With r2SCAN+D3(BJ), we obtain for C4Cl3CoO4Ge (space group R3) (at p = 1 GPa) (remark: doubtful) a directionally averaged hole effective mass (harmonic mean) of 7.931 m0.

Calculations on POCl3 (space group Pmn2_1) (at p = 4.5 GPa) with DFT-LDA yield a calculated min. direct gap of 4.584 eV.

Calculations on NbNO2F6 (space group C2/m) with r2SCAN+D3(BJ) (remark: doubtful) yield a unit-cell parameter a of 8.866 Å, a lattice constant b of 5.983 Å, a c lattice constant of 4.979 Å, a mean NN distance of 1.673 Å and a longest F bond length in the first coordination shell of 1.911 Å.

With HSE, we obtain for FeCoIn (space group I4mm) a magnetic moment of 1.60 μ_B/atom.

Calculations on Ti4RuCo4Ni (space group P4/mmm) with rSCAN (remark: doubtful: it includes the strain energy of another functional's geometry) yield a heat of formation of -0.30 eV/atom.

With PBE0-1/3, we obtain for Au2HgSiSTe3 (space group Cm) a calculated min. direct gap of 1.915 eV.

With GGA-PBEsol, we obtain for UCoSb (space group F-43m) a volume of 20.2 Å³ per atom.

Calculations on BaSrAu2S2Cl2 (space group P4mm) with TM yield an average electron effective mass of 0.31 m0.

Calculations on LiNbRhAl (space group F-43m) with MS0 (remark: doubtful: the gap is so narrow that the bands may be inverted) yield an average electron effective mass of 0.24 m0.

Calculations on LaRhSi2 (space group Cmcm) (+1% strain applied along the [010] axis) with r²SCAN yield a volume of 19.4 Å³ per atom.

With AM05, we obtain for SiO2 (silica) (space group Fd-3m) a calculated E_gap of 5.61 eV. When SiO2 (P3221) is measured, the optical gap is 8.5 eV (the onset of absorption, not the exciton's peak, at 80 K, by optical absorption, on a single crystal).

Calculations on BiPOS2 (space group P4/nmm) (at p = 3 GPa) with vdW-DF2 yield a volume of 19.6 Å³ per atom.

Calculations on MgPb4SSe4 (space group I4/m) (biaxially strained by -0.5% in the (001) plane) with GGA-PBEsol (remark: doubtful: the k-points may have missed a band edge, or a crossing of bands) yield a calculated min. direct gap of 0.782 eV.

With OFR2, we obtain for CoTeO (space group P4/nmm) a volume of 17.3 Å³ per atom.

With TPSSh, we obtain for Zn8SeTe7 (space group Pmm2) (+2.4% shear strain between [100] and [001]) (remark: doubtful) an imaginary part of the refractive index at 589 nm of 0.064 and an imaginary part of the refractive index at 193 nm of 2.160.

With GGA-PBEsol, we obtain for MgLi2PbS4 (space group I-42m) (remark: doubtful) a low-frequency dielectric constant of 8.8.

With MACE-MPA-0 (machine-learned potential), we obtain for InAlB2N4 (space group I-42m) (remark: without LO-TO splitting) a highest phonon wavenumber at q = 0 (without LO–TO splitting) of 870 cm⁻¹.

Calculations on B20 PtAl (space group P213) with GGA-PBEsol yield a Poisson's ratio (Voigt–Reuss–Hill average) of 0.324, a polycrystalline longitudinal sound velocity of 4.928 km/s, a polycrystalline transverse sound velocity of 2.514 km/s and an elastic Debye temperature θD of 344.6 K.

With DFT-LDA, we obtain for C12H18Cd2Cl4N6Te2 (space group P-1) a calculated min. direct gap of 1.747 eV.

With SevenNet-l3i5 (machine-learned potential), we obtain for MgCdZn4O6 (space group P3m1) (remark: without LO-TO splitting) a highest phonon wavenumber at q = 0 (without LO–TO splitting) of 579 cm⁻¹.

With r²SCAN, we obtain for IrAgS4 (space group P2/m) a calculated min. direct gap of 0.634 eV.

With r²SCAN, we obtain for La4NbAs2Te (space group P2/m) (in the La4SbAs2Te lattice) an average DOS within approximately ±0.2 eV of the Fermi level of 1.022 states/eV per atom, a polycrystalline shear modulus in the Voigt-Reuss-Hill approximation of 24.04 GPa, a polycrystalline Young's modulus (Hill) of 62.03 GPa, a Poisson's ratio (Voigt–Reuss–Hill average) of 0.290, a polycrystalline longitudinal sound velocity of 3.687 km/s and a polycrystalline transverse sound velocity of 2.005 km/s.

With HSE, we obtain for wurtsalt ZnZrN2 a calculated min. direct gap of 3.958 eV, a directionally averaged hole effective mass (harmonic mean) of 0.457 m0, a polycrystalline shear modulus in the Voigt-Reuss-Hill approximation of 91.87 GPa, a polycrystalline Young's modulus (Hill) of 238.2 GPa, a second-order elastic constant C11 of 372.5 GPa and a second-order elastic constant C12 of 138.8 GPa.

With GGA-PBEsol, we obtain for Ti5Mo (space group P-3m1) a heat of formation of 0.01 eV/atom.

With HSE, we obtain for ZnLa2PbO6 (space group R-3) a lowest photon energy hν with α ≥ 10 μm⁻¹ of 4.343 eV, a reflectivity R(λ = 589 nm) of 13.01 %, a refractive index at a wavelength of 589 nm of 2.128, an imaginary part of the refractive index at 589 nm of 0.000, a refractive index at a wavelength of 193 nm of 2.279 and an imaginary part of the refractive index at 193 nm of 0.391.

Calculations on KYIn2Cl6 (space group R3) with r2SCAN-L yield a calculated min. direct gap of 4.069 eV.

Calculations on Mg2YSbO6 (space group R3) with HSE yield a volume of 11.6 Å³ per atom.

With SCAN, we obtain for Pb3SnSe2Te2 (space group P4mm) a directionally averaged hole effective mass (harmonic mean) of 0.121 m0.

Calculations on GaAl4BP6 (space group Cm) with GFN1-xTB (tight binding) yield a volume of 19.9 Å³ per atom.

With Stillinger-Weber (force field), we obtain for Hg8SeS3Te4 (space group C2) a volume of 29.5 Å³ per atom.

With DD-RSH-CAM, we obtain for CsMnBr3 (space group Pm-3m) a maximum local spin moment of 4.668 μB. In experiments on CsMnBr3 (P63/mmc), the ordered moment is 3.3 μB (for Mn, extrapolated to 0 K, by neutron scattering).

Calculations on NbRh2Co (space group Ama2) with PET-OMat-S (machine-learned potential) (remark: without LO-TO splitting) yield a highest phonon wavenumber at q = 0 (without LO–TO splitting) of 244 cm⁻¹.